DFT results

1. NaAgF<sub>2</sub> [P2<sub>1</sub>/m, monoclinic], +2% uniaxial strain parallel to [100]: hybrid DFT (HSE06) calculated band-gap energy 2.74 eV
2. strontium peroxide (SrO<sub>2</sub>) [Cmcm, orthorhombic]: DFT (PBEsol) (remark: without LO-TO splitting) maximum zone-center phonon frequency (no LO-TO splitting) 900 1/cm; vs expt.: SrO2 (I4/mmm): highest zone-centre phonon = 865 cm⁻¹ (powder, Raman)
3. zinc gallium selenide (ZnGa<sub>2</sub>Se<sub>4</sub>) [I-42m, tetragonal], lattice fixed to that of ZnIn<sub>2</sub>Se<sub>4</sub>: LC-ωPBE calculated band-gap energy 5.96 eV; vs expt.: unstrained ZnGa2Se4 (defective stannite, I-42m): band gap = 2.32 eV (single crystal, 298 K, optical absorption)
4. RuPt [P4/mmm, tetragonal], lattice fixed to that of FePt: HISS calculated band-gap energy 0.00 eV
5. TaNb3C2N2 [P-6m2]: MS1 mean density of states in a window of roughly ±0.2 eV centred on E<sub>F</sub> 0.395 states/eV per atom
6. BaZn2BiP [F222]: DFT (r2SCAN) density 6.886 g/cm3, mean nearest-neighbour distance 2.814 Å, average distance between Bi and its 4 nearest neighbours 2.788 Å, average distance between P and its 4 nearest neighbours 2.788 Å
7. Pt<sub>2</sub>Ni<sub>3</sub> [R-3m, rhombohedral]: optB88-vdW mean density of states in a window of roughly ±0.2 eV centred on E<sub>F</sub> 1.509 states/eV per atom, spin polarization near the Fermi level -67.13 %, maximum spin magnetic moment on a single atom 0.698 μ_B
8. Mg3In2O6 [R3m]: r2SCAN+D3(BJ)-ATM (remark: doubtful) hole effective mass (harmonic mean over directions) 2.444 m_0